Simulation summary

According to DFT-PBEsol, vacancy-ordered double perovskite K2PtBr6 (space group Fm-3m) (-1.5% biaxial strain in the (001) plane) has a calculated energy gap of 0.54 eV.
At the DFT (LDA) level, Si2GeO6 (space group No. 5) shows a calculated energy gap of 4.61 eV.
According to HSE06@PBE, a sheet of As2S3 has a calculated energy gap of 2.78 eV.
According to SCAN, β-SnS (space group Cmcm) (-1.5% biaxial strain in the (100) plane) has a calculated energy gap of 0.16 eV. Experimentally, unstrained SnS (Pnma) has a band gap of 1.01 eV (powder, diffuse reflectance spectroscopy).
According to PBE0, GeSnO4 (space group Cmmm) has a calculated energy gap of 2.80 eV.
At the HSE06@PBE level, zirconium sulfide (ZrS2) (space group No. 29) (uniaxial [100] strain of -0.75%) shows a calculated energy gap of 1.92 eV. As measured, unstrained ZrS2 (P-3m1) has a band gap of 1.82 eV.
At the B3LYP level, LaBaAlTiO6 (space group F-43m) shows a calculated energy gap of 4.67 eV.
At the DFT (LDA) level, vanadium rhodium cobalt germanide (V2RhCoGe2) (space group No. 31) shows a calculated energy gap of 0.00 eV.
According to DFT-PBEsol, SiC3 (space group No. 44) (fixed GeC3 cell) (remark: doubtful) has a calculated energy gap of 0.47 eV.
At the DFT-PBE level, GeSi2N4 (space group Pm) shows a calculated energy gap of 3.52 eV.
According to DFT-r2SCAN, GeSiO4 (space group No. 65) has a calculated energy gap of 3.97 eV.
According to DFT-HSE06, SnSi2GeO8 (space group No. 5) has a calculated energy gap of 5.30 eV.
According to DFT-HSE06, tungsten molybdenum sulfide (W3MoS8) (space group No. 187) (+1% [1-100] uniaxial strain, lateral dimensions fixed) has a calculated energy gap of 1.37 eV. In experiments on Mo0.25W0.75S2 (alloy, P63/mmc), the band gap is 2.27 eV (1 layer, 300 K, scanning tunnelling spectroscopy).
At the LAK level, rocksalt RbI shows a calculated energy gap of 4.31 eV. Experimentally, it has a band gap of 6.1 eV (rocksalt).
According to DFT-HSE06, GeS (space group Pnma) (on the lattice of GeSe) has a calculated energy gap of 2.12 eV. As measured, unstrained GeS (orthorhombic, Pnma) has a band gap of 1.8 eV.
According to DFT (LDA), SbSCl (space group No. 62) has a calculated energy gap of 1.24 eV.
At the LAK level, PtCo2NiSi8 (space group C2/m) shows a calculated energy gap of 0.00 eV.
According to DFT-HSE06, Zn2VAsO7 (space group No. 12) has a calculated energy gap of 4.10 eV.
At the GW (G0W0@PBE) level, zincblende CuCl (uniaxial [110] strain of +4.5%) shows a calculated energy gap of 1.40 eV. When unstrained CuCl (F-43m) is measured, the band gap is 3.39 eV (low temperature, exciton energy plus binding energy, exciton spectroscopy).
According to DFT-PBE, Ba3Ca3GaBiO2 (space group P-4m2) has a calculated energy gap of 0.00 eV.
At the HSE06@PBE level, Ge2N2O (space group No. 36) (-2.4% isotropic strain within the (100) plane) shows a calculated energy gap of 4.14 eV.
According to PBE+D3, copper aluminum telluride (CuAlTe2) (space group No. 38) has a calculated energy gap of 0.00 eV. Experimentally, CuAlTe2 (I-42d) has a band gap of 2.06 eV.
At the DFT (LDA) level, YMg3Si2 (space group P6/mmm) (at 1 GPa) shows a calculated energy gap of 0.00 eV.
At the HSE06@PBE level, lithium niobium bismuth oxide (Li2NbBiO6) (space group No. 148) (-2% isotropic strain within the (11-20) plane) shows a calculated energy gap of 3.14 eV.
At the HSEsol level, Ge2Sc2Te5 (space group No. 164) (+3% [1-100] uniaxial strain, lateral dimensions fixed) shows a calculated energy gap of 1.05 eV.
According to HSE06@PBE, cadmium tin oxide (CdSnO3) (space group No. 155) (+1% isotropic strain within the (11-20) plane) has a calculated energy gap of 1.78 eV. Experimentally, unstrained CdSnO3 (perovskite) has a band gap of 3.0 eV.
According to PBE0@PBE, In2SeS (space group No. 187) (biaxially strained by +2% in the (0001) plane, cell otherwise fixed) has a calculated energy gap of 1.61 eV.
At the AM05 level, HfSnGeSiO8 (space group Pmmm) shows a calculated energy gap of 1.41 eV.
According to DFT (LDA), tungsten molybdenum oxide (WMo3O12) (space group No. 6) has a calculated energy gap of 1.31 eV.
According to AM05, tungsten cobalt nickel silicide (W2CoNiSi2) (space group No. 166) has a calculated energy gap of 0.00 eV.
At the HSE03 level, MgGeN2 (space group No. 156) (-1% isotropic strain within the (0001) plane) shows a calculated energy gap of 1.12 eV. In experiments on MgGeN2 (Pna21), the band gap is 4.28 eV (film, optical transmittance).
At the DFT-HSE06 level, In2PAs (space group No. 115) (+4.5% [001] uniaxial strain, lateral dimensions fixed) shows a calculated energy gap of 0.57 eV.